Simulation summary

| Compound | Symmetry | System | experiment | Method | Remark | Result |
|---|---|---|---|---|---|---|
| IrB2 | Pmmn | (001) surface, 8.0 Å film | - | PBEsol | - | workfunction 4.4 eV |
| tetragonal ScPtCu | #107 | - | - | PBEsol | - | atomic volume 16 A^3/atom |
| tetragonal NbMo₄Cr | #123 | - | - | r2SCAN | - | lattice parameter a 3.128 Å; lattice constant c 9.399 Å; D_calc 9.544 g/cm³; ⟨d_NN⟩ 2.694 Å; minimum interatomic distance 2.664 Å |
| hexagonal VMoIr₆ | #187 | Cu_Ir center (site 2 of 2), 8.33% Cu | - | HSE06 | - | density of states within about 0.4 eV of the Fermi energy 0.403 states/eV per atom |
| orthorhombic Ba₄BiTeO | #63 | - | - | HSE06 | - | density of states within about 0.4 eV of the Fermi energy 0.586 states/eV per atom |
| L12 TiRh₃ | - | Ag_Rh center, 1 in 24 | - | r2SCAN-L | doubtful: it includes the strain energy of another functional's geometry | substitution energy 1.1 eV |
| PbBiVO5 | P-1 | neutral Bi-on-V antisite, 32-atom cell | - | DD-r2SCANH | - | calculated widest DOS gap near the Fermi level E_F 3.220 eV; calculated E_LUMO − E_HOMO 3.220 eV |
| trigonal Si₂Te₃ | #162 | 2D form, 2 layers | - | r2SCAN | - | workfunction 4.7 eV |
| ScPd5In2 | I4/mmm | neutral In vacancy, 32-atom cell, from the pure elements | - | HSE06 | doubtful: it includes the strain energy of another functional's geometry | formation energy 1.4 eV |
| tetragonal PrCu₉Cd₂ | #127 | - | - | PBEsol | - | atomic volume 14 A^3/atom |
| monoclinic BaSr₃Ca₄Sn₄ | #6 | - | - | HSE06 | - | ΔH_mix relative to BaCaSn (Pnma) and SrCaSn (Pnma) 2.761 meV/atom |
| CaSn2S5 | P-1 | - | - | HISS | - | calculated VBM–CBM gap 2.1 eV |
| thortveitite-type Lu₂Si₂O₇ | - | - | optical gap = 7.15 eV (10 K, exciton peak in synchrotron VUV luminescence excitation) | HSE06 | - | calculated widest DOS gap near the Fermi level E_F 6.536 eV; calculated E_LUMO − E_HOMO 6.536 eV |
| tetragonal CsK₂AsO₄ | #121 | - | - | SevenNet-l3i5 (machine-learned potential) | - | elastic stiffness c44 13.09 GPa; ν (Hill average) 0.349; aggregate compressional wave velocity V_P 3.603 km s⁻¹; polycrystalline transverse sound velocity 1.736 km s⁻¹; θ_D from the mean sound velocity 209.8 K |
| orthorhombic WAs₂ | #36 | - | - | PET-OMat-S (machine-learned potential) | - | bulk modulus B 146 GPa |
| hexagonal BaMnCO₃F₂ | #176 | K_Ba center, 1 in 6 | - | PBEsol | - | calculated widest DOS gap near the Fermi level E_F 1.854 eV; calculated E_LUMO − E_HOMO 0.000 eV |